Computed values

1. orthorhombic cesium lead bromide: HSE elastic stiffness constant C33 21.8 GPa, elastic stiffness constant C44 5.4 GPa, elastic stiffness constant C66 6.5 GPa
2. iridarsenite (IrAs2) [P21/c], on the r2SCAN structure: DD-r²SCANH with spin-orbit coupling calculated energy gap 1.1 eV; vs experimental value: optical gap = 1.0 eV (298 K, approximate)
3. β-manganese sulfide [F-43m, #216]: vdW-DF3-opt2 atomic volume 20 Å^3/atom; vs experimental value: volume = 21.95 Å³/atom (diffraction)
4. C14 HfMn2 [P6_3/mmc, #194]: HSE spin contribution to the Hf magnetic moment 0.48 μ_B, spin contribution to the Mn magnetic moment 4.13 μ_B
5. chromium(II) orthosilicate [Fddd, #70]: r²SCAN+U calculated smallest valence-to-conduction band separation at the same k-point 2.70 eV
6. jeppeite (potassium hexatitanate): HSE06+D3 calculated smallest valence-to-conduction band separation at the same k-point 4.69 eV; vs experimental value: band gap = 3.5 eV (powder)
7. dithallium tritelluride [Cc, #9], r2SCAN+rVV10 optimized structure: evGW0 calculated smallest valence-to-conduction band separation at the same k-point 1.18 eV; vs experimental value: Tl2Te3 (C2/c): band gap = 0.68 eV
8. chalcopyrite silver aluminum sulfide: r²SCAN0 atomic volume 21 Å^3/atom; vs experimental value: volume = 20.80 Å³/atom (diffraction)
9. cesium manganese bromide [P6_3/mmc, #194]: revPBE+D3 (remark: D3 may have made this false) B_0 14 GPa
10. chromium(III) oxychloride [Pmmn, #59]: rev-vdW-DF2 (remark: in its own antiferromagnetic order) net magnetization 0.0 μ_B/atom
11. tetragonal thallium monoselenide: MS2 atomic volume 28 Å^3/atom; vs experimental value: volume = 28.02 Å³/atom (diffraction)
12. ferric selenite [P6_3/m, #176]: B3LYP length of lattice vector a 8.174 angstrom, c-axis lattice parameter 7.465 angstrom; vs experimental value: a = 7.872, c = 7.326 Å (293 K, diffraction)
13. Mn3O8Ta2 [I4_1/a, #88]: GGA-PBE net magnetization 0.2 μ_B/atom
14. defect chalcopyrite mercury gallium selenide: optB88-vdW length of lattice vector a 5.817 angstrom, c-axis lattice parameter 10.964 angstrom; vs experimental value: a = 5.711, c = 10.814 Å (powder XRD)
15. AlB2-type titanium diboride [P6/mmm, #191]: GGA-PBE length of lattice vector a 3.032 angstrom, c-axis lattice parameter 3.224 angstrom; vs experimental value: a = 3.03 Å (hexagonal)
16. cotunnite-type strontium hydride: HSE06+D3 formation enthalpy -0.7 eV/atom; vs experimental value: formation enthalpy = -180.3 kJ/mol (298 K, standard enthalpy quoted from the National Bureau of Standards tables)
17. antifluorite lithium telluride, at the r2SCAN geometry: RPA formation enthalpy -1.2 eV/atom; vs experimental value: formation enthalpy = -355.64 kJ/mol (298.15 K)
18. Ba5In4S7Te4 [Imm2, #44]: GGA-PBE length of lattice vector a 4.421 angstrom, unit-cell parameter b 39.710 angstrom, c-axis lattice parameter 7.467 angstrom; vs experimental value: a = 4.376, b = 39.11, c = 7.345 Å (293 K, diffraction, on the paper's own axes)
19. gray selenium: PBE+D3 static dielectric constant ε_0 25; vs experimental value: static permittivity = 8.5 (hexagonal, 300 K)
20. palladium: vdW-DF3-opt2 sound velocity, longitudinal 4.57 km s⁻¹, shear-wave speed 2.01 km s⁻¹, Θ_D 271 K; vs experimental value: longitudinal speed of sound = 4.68 km/s, transverse speed of sound = 1932 m/s (polycrystal, 293 K), Debye temperature = 275 K (fcc, calorimetric, approximate)
21. manganese niobate [Pbcn, #60]: revPBE (remark: in its own antiferromagnetic order) net magnetization 0.0 μ_B/atom
22. Cl5Hg7InS6 [P-1, #2]: revPBE (remark: it relaxed far from the starting structure) formation enthalpy -0.4 eV/atom
23. sodium bromate [P2_13, #198], structure relaxed with r2SCAN+D4: r²SCAN (remark: of the electrons alone, at long wavelengths) refraction index 1.64, optical birefringence 0.000; vs experimental value: refractive index = 1.611 (cubic, at 694.3 nm)
24. thallium(I) sulfide [R3, #146]: HSE06+D3 calculated energy gap 1.2 eV; vs experimental value: band gap = 1.12 eV (anti-CdI2-type superstructure, optical absorption)